DFT results

AM05 predicts that CoFe4(001) [I4/mmm] (21.4 Å film) has a WF of 3.45 eV.

r2SCAN+rVV10 predicts that the (001) surface of Li2Pt3B [P4332] (8.4 Å film) has a WF of 4.50 eV.

LDA predicts that a sheet of S2Ti [P-3m1] (1 layer) has a WF of 5.99 eV.

r2SCAN gives InMo3Te3(0001) [P6_3/m] (4.6 Å film) a WF of 4.71 eV.

r2SCAN+rVV10 predicts that the (001) surface of Zr2N [P42/mnm] (8.2 Å film) has a WF of 3.13 eV.

PBE+D3(BJ) gives a sheet of CeLaTe6 [Amm2] (1 layer) a WF of 4.75 eV.

optB88-vdW predicts that CMoW(11-20) [R3m] (7.5 Å film) has a WF of 4.41 eV.

PBEsol gives CuSn4(110) [Ccce] (5.6 Å film) a WF of 4.34 eV.

vdW-DF-cx predicts that the (110) surface of Co2PdNi2 [I4mm] (5.3 Å film) has a WF of 4.76 eV.

PBEsol gives CGe2Si2Sn(100) [Imm2] (5.4 Å film) a WF of 4.73 eV.

optB86b-vdW predicts that Ta incorporated on the W sublattice (TaW) in a sheet of Te2W (14.3% Ta) has a WF of 4.97 eV.

r2SCAN predicts that Fe4Ni(110) [I4/m] (13.3 Å film) has a WF of 3.95 eV.

LDA gives the (001) surface of Li [Fm-3m] (17.2 Å film) a WF of 2.60 eV. In experiments on Li (bcc, Im-3m), the work function is 2.9 eV (polycrystal, field emission).

PBE gives a (111) film of PtFe3 (about 8 Å thick, with Au for the outermost Pt) a WF of 4.94 eV.

LDA gives the (100) surface of Mn2SiGe [P21] (9.2 Å film) a WF of 4.57 eV.

PBEsol gives the (001) surface of Ca2CuO3 [Immm] (6.0 Å film) a WF of 2.71 eV.

LDA predicts that Ge2Si2TiV(100) [C2] (4.2 Å film) has a WF of 4.64 eV.

PBEsol predicts that Co2GeSi(001) [P2_1] (9.1 Å film) has a WF of 4.57 eV.

LDA gives the (010) surface of rammelsbergite (As2Ni) [Pnnm] (8.6 Å film) a WF of 5.13 eV.

PBE gives Ge3Pd2Pt4(010) [Amm2] (17.4 Å film) a WF of 4.96 eV.

r2SCAN predicts that the (11-20) surface of FeCoSi4 [R-3m] (7.6 Å film) (remark: doubtful) has a WF of 4.89 eV.

LDA predicts that a sheet of TaSnS3Se [Pm] (2 layers) (remark: doubtful) has a WF of 5.58 eV.

PBEsol predicts that the (010) surface of ZrPtSi2 [Pmn21] (11.5 Å film) has a WF of 3.67 eV.

PBE gives fcc Rh(311) (3.4 Å film) a WF of 4.41 eV. Measurements on Rh (fcc, Fm-3m) find a work function of 4.75 eV (polycrystal).

PBE predicts that C3Hf2Ti(001) [Immm] (19.1 Å film) has a WF of 3.30 eV.

LDA gives W(110) [Im-3m] (4.5 Å film) a WF of 4.82 eV. As measured, it has a work function of 5.25 eV ((110) face, clean surface before Cs exposure).

PBE predicts that rock-salt CTi(001) (12.9 Å film) has a WF of 4.53 eV. When the (001) surface of CTi (Fm-3m) is measured, the work function is 3.8 eV ((001) face, experiment quoted from Oshima et al.).

PBEsol gives NiAs-type STi(10-10) (5.5 Å film) a WF of 3.96 eV.

r2SCAN predicts that BFe(110) [I4_1/amd] (4.1 Å film) (remark: doubtful) has a WF of 5.16 eV. As measured, BFe (Pnma) has a work function of 3.6 eV.

PW91 gives hcp Pd(0001) [P6_3/mmc] (11.4 Å film) a WF of 5.25 eV. Experiment gives Pd (Fm-3m) a work function of 4.99 eV (Richardson value, thermionic emission).

vdW-DF2 gives Fe incorporated on the W sublattice (Fe_{W}) in a sheet of S2Se2VW (16.7% Fe) (remark: doubtful) a WF of 5.83 eV.

LDA gives a sheet of Te2Zr [P-3m1] (1 layer) a WF of 5.13 eV.